Computed values

Formula	Space group	System	Method	Remark	Result	expt.
GeHf2O6	No. 21	-	PBE	doubtful	mean distance to the nearest neighbour 1.852 Å	-
ZrSiO4	Cmmm	-	LAK	-	volume 10.5 Å³/atom	ZrSiO4 (I41/amd): volume 10.88 Å³/atom (diffraction)
orthorhombic ruthenium diboride	-	(001) biaxial strain, ε = +2.4%	MACE-MPA-0 (machine-learned potential)	-	lowest optical phonon at the zone centre (negative if imaginary) 135.8 cm⁻¹	-
polar orthorhombic zirconia	-	(001) biaxial strain, ε = -1%	CHGNet 0.3.0 (machine-learned potential)	-	volume 11.7 Å³/atom	unstrained ZrO2 (Pca21): volume 11.28 Å³/atom (diffraction)
strontium hexaboride	No. 221	-	AM05	without LO-TO splitting	top optical phonon 1252 cm-1	-
PbGe	No. 216	at a pressure of 4.5 GPa	PBEsol	-	volume 29.8 Å³/atom	-
BaAl4	I4/mmm	at 2 GPa	SCAN	-	density of states within about 0.2 eV of the Fermi level 0.243 states/eV per atom	-
YScAlN3	No. 156	-	PET-MAD-S 1.6+D3(BJ) (machine-learned potential)	-	energy of formation -1.82 eV/atom	-
2H-MoSSe	No. 186	at a pressure of 1 GPa	rev-vdW-DF2	-	volume 18.7 Å³/atom	-
TaCoGe2Si2	No. 160	-	PBEsol	-	density of states within about 0.2 eV of the Fermi level 0.370 states/eV per atom	-
YAl3N4	No. 156	fixed ScAl3N4 cell	PBEsol	without LO-TO splitting	top optical phonon 859 cm-1	-
Mg6SnAs	No. 38	-	PET-OMat-S (machine-learned potential)	-	shear modulus (Hill average) 11.35 GPa; Young's modulus (Hill average) 30.92 GPa; Poisson's ratio (Hill average) 0.362; longitudinal speed of sound in a polycrystal 4.093 km/s; transverse speed of sound in a polycrystal 1.904 km/s; elastic Debye temperature 226.1 K	-
zirconium carbide	No. 194	-	PBEsol	-	volume 15.0 Å³/atom	ZrC (Fm-3m): volume 12.98 Å³/atom (298 K, diffraction)
ordered SnZr0.5Ti0.5O3	No. 38	-	SevenNet-l3i5 (machine-learned potential)	without LO-TO splitting	top optical phonon 833 cm-1	-
ordered Co2Ge0.25Si0.75	No. 6	-	PW91	-	density of states within about 0.4 eV of the Fermi level 0.974 states/eV per atom; spin polarisation near the Fermi level -8.81 %; largest spin moment on one atom 0.404 μB	-
Ti2Sn2S7Se	P3m1	-0.8% uniaxial strain along [1-100]	PBE+D3(BJ)	-	energy relative to the unstrained cell 0.595 meV/atom; uniaxial stress, positive in tension -1.031 GPa	-
ordered ZnSn0.5Si0.5O3	No. 146	(0001) biaxial strain, ε = +1%	PBE	-	hole mass (harmonic mean over directions) 2.401 m_e; energy relative to the unstrained cell 2.322 meV/atom; mean in-plane stress, positive in tension 3.814 GPa	-
MoPdSi	F-43m	-	PBE	without LO-TO splitting	top optical phonon 240 cm-1	-
Ba2OCl2	No. 65	-	PBE	-	computed band gap 3.08 eV	-
CdZnTe2	R3m	-	PBE	-	density 5.526 g/cm³; mean distance to the nearest neighbour 2.719 Å; lattice constant a 4.506 Å; lattice constant c 22.20 Å; mean distance from the Te site to its 4 nearest neighbours 2.766 Å	-
SrSi6N8	No. 44	-	PBE	doubtful: it includes the strain energy of another functional's geometry	energy of formation -1.03 eV/atom	-
CaZnO2	No. 187	-	MACE-MPA-0 (machine-learned potential)	-	lowest optical phonon at the zone centre (negative if imaginary) -139.9 cm⁻¹	-
Co3Cu3Al2	No. 166	-	r2SCAN	-	density of states within about 0.2 eV of the Fermi level 0.640 states/eV per atom; spin polarisation near the Fermi level -50.32 %; largest spin moment on one atom 1.758 μB	-
Ge3Si5	P3m1	-2% biaxial strain in the (0001) plane	HSE06	-	computed smallest direct gap 1.368 eV	-
Pt4C	No. 221	-	PET-OMat-S (machine-learned potential)	-	energy of formation 0.44 eV/atom	-
CdI2-type platinum diselenide	-	(0001) biaxial strain, ε = +2%	vdW-DF-cx	-	lowest optical phonon at the zone centre (negative if imaginary) 156.5 cm⁻¹	-
Sr2LaVO6	No. 87	-	PBE+U	-	energy of formation -3.09 eV/atom	-
cadmium tin nitride	No. 115	fixed ZnSnN2 cell	HSEsol	-	computed band gap 0.63 eV	-
ordered Ga0.5Al0.5P	No. 156	-	r2SCAN	-	volume 20.4 Å³/atom	-
Ag2NiSn	No. 6	-	PBE	doubtful: it includes the strain energy of another functional's geometry	energy of formation 0.07 eV/atom	-
BiRuO3	No. 161	-	MACE-MPA-0 (machine-learned potential)	-	elastic constant C44 48.17 GPa	-
ordered Cd0.25Mg0.75O	No. 156	-	PBE	-	energy of formation -2.21 eV/atom	-